Simulation summary

crystal, space group, theory, formation energy from the elements [eV atom⁻¹], measured
rhombohedral SnZrHfSrO6, R3, r2SCAN+rVV10, -3.18, -
orthorhombic InTeI, Pmn21, r2SCAN+rVV10, -0.53, -
hexagonal zinc telluride, P6422, r²SCAN, -0.41, "ZnTe (F-43m): formation enthalpy = -119 kJ/mol, or -0.618 eV per atom (at 298 K)"
reidite (zirconium(IV) silicate), I41/a, r²SCAN, -3.35, "ZrSiO4 (I41/amd): formation enthalpy = -2024 kJ/mol (298 K, NIST-JANAF thermochemical tables)"